compound & symmetry & method & result & measured \\
\hline
Pb2GaNbO6 & Amm2 & r²SCAN, averaged at 300 K & mean hole effective mass m$_h$* 0.66 mₑ & - \\
TlFeS2 & P42/mmc & r²SCAN+rVV10, averaged at 300 K & mean hole effective mass m$_h$* 1.32 mₑ & - \\
MoS$_2$ (molybdenum disulfide) & P6$_3$/mmc, no. 194 & a calculation of effective masses (r²SCAN on HSE06+D3's structure, without spin-orbit coupling) & mean hole effective mass m$_h$* 0.66 mₑ; m*$_{DOS}$,e 1.82 mₑ; effective electron mass m$_n$* in the direction of lowest mass 0.49 mₑ; electron effective mass in the heaviest direction 0.60 mₑ; CB to CB+1 separation ΔE at the CBM k-point 0.99 eV; DOS effective mass m$_d$* for holes 0.68 mₑ & hole mass = 0.8 m_e (2H, in the basal plane, 20 K, ARPES); MoS2 (P63/mmc): electron mass = 0.85 m_e (approximate, electron-doped surface layer, density of order 1e13 cm-2, ARPES) \\
Ge3As2Te6 & R-3m & r²SCAN+rVV10, averaged at 300 K & mean hole effective mass m$_h$* 0.20 mₑ & - \\
MgTe (magnesium telluride) & Fm$\bar{3}$m, no. 225 & r²SCAN+rVV10, averaged at 300 K & mean hole effective mass m$_h$* 0.58 mₑ & - \\
Cs2CuScI6 & Fm-3m & r²SCAN+rVV10, averaged at 300 K & mean hole effective mass m$_h$* 0.97 mₑ & - \\
ZnNH & Pca21 & r²SCAN, averaged at 300 K & mean hole effective mass m$_h$* 0.61 mₑ & - \\
sanmartinite (zinc tungstate) & - & r²SCAN, averaged at 300 K & mean hole effective mass m$_h$* 2.17 mₑ & - \\
Ag$_2$BaS$_2$ & P$\bar{3}$m1, no. 164 & r²SCAN, averaged at 300 K & mean hole effective mass m$_h$* 0.86 mₑ & - \\
CaGe3Te4 & Pm-3m & r²SCAN+rVV10, averaged at 300 K & mean hole effective mass m$_h$* 0.07 mₑ & - \\
SnWO4 & Pnna & r²SCAN+rVV10, averaged at 300 K & mean hole effective mass m$_h$* 2.40 mₑ & - \\
Li$_8$O$_6$Pt & R$\bar{3}$, no. 148 & r²SCAN, averaged at 300 K & mean hole effective mass m$_h$* 2.84 mₑ & - \\
GaPSi$_2$ & Pmm2, no. 25 & r²SCAN, averaged at 300 K & mean hole effective mass m$_h$* 0.39 mₑ & - \\
CrKTe$_2$ & R$\bar{3}$m, no. 166 & r²SCAN, averaged at 300 K & mean hole effective mass m$_h$* 0.70 mₑ & - \\
Bi$_2$S$_5$Sn$_2$ & P$\bar{3}$m1, no. 164 & r²SCAN+rVV10, averaged at 300 K & mean hole effective mass m$_h$* 0.57 mₑ & - \\
Al3BC3 & P63/mmc & r²SCAN+rVV10, averaged at 300 K & mean hole effective mass m$_h$* 1.32 mₑ & - \\
ordered Mg$_{0.5}$Zn$_{0.5}$O & Pna2$_1$, no. 33 & r²SCAN, averaged at 300 K & mean hole effective mass m$_h$* 3.871 mₑ & - \\
Mo$_2$Te$_6$W & P$\bar{6}$m2, no. 187 & a calculation of effective masses (r²SCAN on HSE06+D3's structure, without spin-orbit coupling) & mean hole effective mass m$_h$* 1.73 mₑ; m*$_{DOS}$,e 1.47 mₑ; effective electron mass m$_n$* in the direction of lowest mass 0.43 mₑ; electron effective mass in the heaviest direction 0.46 mₑ; CB to CB+1 separation ΔE at the CBM k-point 0.48 eV; DOS effective mass m$_d$* for holes 1.87 mₑ & - \\
As$_2$BaCdO$_7$ & P$\bar{1}$, no. 2 & r²SCAN, averaged at 300 K & mean hole effective mass m$_h$* 2.74 mₑ & - \\
anti-K2NiF4-type As$_2$Ba$_4$O & - & r²SCAN, averaged at 300 K & mean hole effective mass m$_h$* 0.48 mₑ & - \\
NaInTe2 & I4/mcm & r²SCAN+rVV10, averaged at 300 K & mean hole effective mass m$_h$* 0.62 mₑ & - \\
rhombohedral ZnIn2S4 & R3m & r²SCAN+rVV10, averaged at 300 K & mean hole effective mass m$_h$* 0.81 mₑ & - \\
cubic SrSnO3 & Pm-3m & a calculation of effective masses (r²SCAN on HSE06's structure, without spin-orbit coupling) & mean hole effective mass m$_h$* 1.87 mₑ; m*$_{DOS}$,e 0.23 mₑ; effective electron mass m$_n$* in the direction of lowest mass 0.23 mₑ; electron effective mass in the heaviest direction 0.23 mₑ; CB to CB+1 separation ΔE at the CBM k-point 3.60 eV; DOS effective mass m$_d$* for holes 5.41 mₑ & - \\
AlGeTe & R$\bar{3}$m, no. 166 & r²SCAN+D4, averaged at 300 K & mean hole effective mass m$_h$* 0.37 mₑ & - \\
CoCu$_2$O$_2$Se$_2$Sr$_2$ & I4/mmm, no. 139 & r²SCAN, averaged at 300 K & mean hole effective mass m$_h$* 1.19 mₑ & - \\
LiAs (lithium monoarsenide) & P2$_1$2$_1$2$_1$, no. 19 & r²SCAN, averaged at 300 K & mean hole effective mass m$_h$* 0.72 mₑ & - \\
Sb$_2$OS$_2$ (antimony oxysulfide) & P2$_1$/m, no. 11 & r²SCAN, averaged at 300 K & mean hole effective mass m$_h$* 0.15 mₑ & - \\
alpha-SnSe & Pnma & r²SCAN, averaged at 300 K & mean hole effective mass m$_h$* 0.28 mₑ & hole mass = 0.15 m_e (orthorhombic, distorted NaCl) \\
Ba$_2$BiS$_4$Tl & Cmmm, no. 65 & r²SCAN+rVV10, averaged at 300 K & mean hole effective mass m$_h$* 0.29 mₑ & - \\
GeMn$_3$S$_4$ & Pm$\bar{3}$m, no. 221 & r²SCAN+rVV10, averaged at 300 K & mean hole effective mass m$_h$* 0.09 mₑ & - \\
AgNO$_3$·H$_2$O & C2, no. 5 & r²SCAN+D4, averaged at 300 K & mean hole effective mass m$_h$* 2.56 mₑ & - \\
alpha-germanium selenide & - & r²SCAN, averaged at 300 K & mean hole effective mass m$_h$* 0.41 mₑ & - \\